Formula & Space group & Case & Functional & Remark & Bulk modulus B_0 [GPa] & experiment \\
\hline
cadmium tin diarsenide & R-3m, #166 & - & PBEsol & - & 73 & - \\
NiSiTa & F-43m, #216 & - & SevenNet-0 (machine-learned potential) & - & 159 & - \\
half-Heusler lithium zinc phosphide & - & cell parameters taken from LiZnAs & LDA & - & 47 & - \\
defect chalcopyrite cadmium indium telluride & - & - & vdW-DF-cx & - & 27 & - \\
AgGe2InLi4 & R-3m, #166 & - & PET-OMat-S (machine-learned potential) & - & 43 & - \\
alpha-germanium & - & - & PBE & - & 52 & bulk modulus 77 GPa (experimental reference value) \\
As4Co3Ni3P2 & Cm, #8 & - & MACE-MPA-0 (machine-learned potential) & - & 148 & - \\
thallium monochloride & Fm-3m, #225 & - & LDA & - & 30 & TlCl (Pm-3m): bulk modulus 23.8 GPa \\
hafnium(IV) carbide & Fm-3m, #225 & cell parameters taken from NbC & LDA & doubtful & 406 & unstrained HfC (B1 NaCl, Fm-3m): bulk modulus 242 GPa (298 K) \\
GaLuO3 & P63cm, #185 & - & r²SCAN & - & 185 & - \\
AgCo2Cu & P3m1, #156 & - & PET-OMat-S (machine-learned potential) & - & 141 & - \\
CoRu2Sn & P42/mmc, #131 & - & SevenNet-l3i5 (machine-learned potential) & - & 214 & - \\
Ba2F6Sr & P-3m1, #164 & - & PBE & - & 55 & - \\
O8SiTiZr2 & Cmm2, #35 & - & rigid-ion Morse (force field) & - & 256 & - \\
zinc-blende cadmium monosulfide & - & - & PBEsol & - & 61 & CdS (hexagonal, P63mc): bulk modulus 59 GPa (293 K, polycrystal average from single-crystal data) \\
As3Ga2In & P3m1, #156 & - & PBEsol & - & 63 & - \\
Be2Cd4SeTe5 & Pmm2 & - & PBEsol & - & 49 & - \\
In3AlGa2Sb6 & P31m & - & PET-OMat-S (machine-learned potential) & - & 40 & - \\
zinc-blende indium monophosphide & - & - & AM05 & - & 64 & bulk modulus 72.7 GPa \\
AsPt2SbY2 & R3m, #160 & - & MACE-MPA-0 (machine-learned potential) & - & 105 & - \\
AuCd3 & Pm-3m, #221 & - & PBEsol & doubtful & 88 & - \\
AlCu2GaO4 & P-3m1, #164 & - & BLYP & - & 146 & - \\
fluorite-type mercury difluoride & - & - & PBEsol & - & 102 & bulk modulus 94.4 GPa (powder, high-pressure X-ray diffraction) \\
RuO2 & P42/mnm & - & PBE & - & 256 & bulk modulus 270 GPa (rutile, isothermal) \\
zinc-blende GeSi & F-43m, #216 & - & PW91 & - & 74 & - \\
rock-salt TiC & Fm-3m & - & PBEsol & - & 271 & bulk modulus 242 GPa (cubic, polycrystal, 293 K) \\
In2SSe & R3m, #160 & - & PBE+D3(BJ) & - & 29 & - \\
TiMoRh3Co3 & P4mm & - & PBEsol & - & 272 & - \\
Al4N6ScY & Cm, #8 & - & PET-OMAD-S (machine-learned potential) & - & 171 & - \\
Cu2ScAlO4 & P-3m1 & - & SevenNet-l3i5+D3(BJ) (machine-learned potential) & - & 156 & - \\
CaBe2Ge2-type Ni2P2Th & - & - & SevenNet-l3i5 (machine-learned potential) & - & 172 & - \\
AlInN3Y & Cm, #8 & - & PET-OMAD-S (machine-learned potential) & - & 133 & - \\